| crystal | space group | system | method | remark | volume [Å³ per atom] | measured |
|---|---|---|---|---|---|---|
| Ca2AgZn3 | #166 | - | DFT-HSE06 | - | 21.2 | - |
| AgNCO | Cmcm | +1.6% biaxial strain in the (010) plane | HSE06+D3 | doubtful: it relaxed to a cell whose proportions differ from the given one's by over 8% | 16.3 | - |
| Ni2SiO4 | Fd-3m | -0.8% biaxial strain in the (110) plane | DFT-HSE06 | - | 9.2 | unstrained Ni2SiO4 (Fd-3m): volume 9.30 Å³/atom (293 K, diffraction) |
| AlNbO4 | Cmmm | - | r2SCAN+D3(BJ) | - | 10.2 | - |
| Sc6AlGaSi4 | #12 | +1.6% (001) biaxial strain | vdW-DF2 | - | 20.2 | - |
| Pt3Se4Te2 | P3m1 | at 2 GPa | HSE06+D3(BJ) | - | 19.8 | - |
| InGaZnO4 | R3m | +1% biaxial strain in the (10-10) plane | DFT-r2SCAN | - | 11.8 | - |
| Pd3Mg2In | #164 | - | DFT-r2SCAN | - | 16.3 | - |
| VPd2Zn | Cmmm | - | DFT-PBEsol | - | 13.7 | - |
| SnGe2SiTe8 | #81 | - | DFT-r2SCAN | - | 36.9 | - |
| Ir2Rh2Cu | #8 | under 10 GPa pressure | r2SCAN+SOC | - | 13.1 | - |
| Mn2GaC MAX phase | #194 | - | PET-OMat-S (machine-learned potential) | - | 11.2 | - |
| YHfN2 | #166 | - | DFT-PBEsol | - | 12.6 | - |
| NbCo2Cu | #123 | - | DFT (LDA) | - | 11.6 | - |
| BaTi2N3 | Immm | - | DFT-r2SCAN | - | 13.4 | - |
| L10 ZnPt | - | - | DFT-PBEsol | - | 14.0 | volume 14.40 Å³/atom (diffraction) |
| NbSe2 | #136 | under 2.5 GPa pressure | BLYP | - | 24.6 | NbSe2 (P-6m2) at ambient pressure: volume 22.24 Å³/atom (diffraction) |
| Zr4CoNi | #97 | - | DFT-PBEsol | - | 17.6 | - |
| Rb3Bi3Te2SSe3 | #8 | - | PET-OMat-S (machine-learned potential) | - | 34.8 | - |
| NbCuNi6 | #65 | -2% (001) biaxial strain | PET-OMAD-S (machine-learned potential) | - | 11.0 | - |
| CaMg2Ag4 | #139 | - | PET-OMAD-S (machine-learned potential) | - | 19.7 | - |
| Y2La2ON3 | Pm | - | DFT-PBEsol | - | 15.8 | - |
| V6AlSn | Amm2 | - | TM | - | 14.4 | - |
| Y3SbAsSe | #5 | - | HSE12s | - | 26.0 | - |